Computed values

r2SCAN meta-GGA predicts that Ge$_4$Ir$_8$Li$_3$Mg (#139) has a cell volume per atom of 13.3 A^3/atom. PET-OMat-S (machine-learned potential) predicts that CrN$_3$VZr (#156) has a cell volume per atom of 9.9 A^3/atom. PET-OMAD-S (machine-learned potential) predicts that MgRbSb (#129) has a cell volume per atom of 33.0 A^3/atom. Experimentally, unstrained FePt3 (Pm-3m) has a volume of 14.42 Å³/atom (diffraction). SevenNet-0 (machine-learned potential) gives L12 FePt$_3$ (#221) ((001) biaxial strain, ε = +1.6%) (remark: not the ground state) a cell volume per atom of 14.7 A^3/atom. r2SCAN meta-GGA predicts that Co3GeSi (Cmcm) (spins ferromagnetic) (remark: doubtful) has a cell volume per atom of 11.8 A^3/atom. SevenNet-l3i5 (machine-learned potential) gives Mn2Zr2CSi2 (I4/mmm) a cell volume per atom of 14.3 A^3/atom. SevenNet-l3i5 (machine-learned potential) gives CdLi$_2$S$_2$Se$_2$Si (#6) a cell volume per atom of 22.9 A^3/atom. GAM predicts that ZnSnO3 (I4/mcm) has a cell volume per atom of 12.4 A^3/atom.